Crystal	Symmetry	Case	Functional	Remark	Result	observed
alpha-MgSO4	-	biaxial ε_∥ = -1.5%, (001) plane	HSE06@PBE	-	calculated minimum vertical band gap 8.084 eV	-
NbMoC2	Pmm2	+0.5% biaxial strain in the (001) plane	CHGNet 0.3.0 (machine-learned potential)	-	energy relative to the unstrained structure 0.649 meV per atom; average of the two in-plane principal stresses (tension taken as positive) 1.831 GPa	-
rhombohedral Cd2AsI	R3m	-	PBE	-	mean atomic volume 36.0 Å³/atom	-
monoclinic Al2GaB3N6	Cm	uniaxial strain ∥ [100]: +1.5%	HSE06@PBE	-	calculated minimum vertical band gap 5.517 eV	-
Sc6ZnInC2	P4/mmm	-	MACE-MPA-0 (machine-learned potential)	-	Voigt–Reuss–Hill shear modulus 71.98 GPa; Young's modulus E in the Hill approximation 172.3 GPa; elastic modulus C11 185.9 GPa; elastic modulus C12 49.55 GPa; elastic modulus C13 48.66 GPa; elastic modulus C33 187.8 GPa	-
Sb2S3	-	two-dimensional crystal, biaxial in-plane strain ε = +2.4%	r2SCAN	-	conduction band minimum below the vacuum level 4.44 eV	-
tetragonal ThSbTe	P4/nmm	biaxial ε_∥ = -1%, (100) plane	r2SCAN	doubtful	average DOS within approximately ±0.2 eV of the Fermi level 0.429 states/eV per atom	-
BiSb3S6	-	two-dimensional crystal, uniaxially strained in-plane by +2%, normal to a shortest lattice vector, remaining dimensions unchanged	PBE0@PBE	doubtful	conduction band minimum below the vacuum level 3.28 eV	-
KCl	-	at a pressure of 4 GPa	HSE06	-	calculated E_gap 7.03 eV	KCl (rock-salt, Fm-3m) at ambient pressure: band gap 8.5 eV (approximate)
MgO	-	biaxial ε_∥ = +1.6%, (001) plane	LDA	-	mean atomic volume 9.4 Å³/atom	unstrained MgO (Fm-3m): volume 9.34 Å³/atom (296 K, diffraction)
tetragonal Sn2In2Ag	I4mm	biaxial ε_∥ = -0.75%, (001) plane	PBE+D3(BJ)	-	mean atomic volume 24.6 Å³/atom	-
orthorhombic Ti2AlAuO6	Pmm2	at a pressure of 5 GPa	PBEsol	-	mean atomic volume 11.1 Å³/atom	-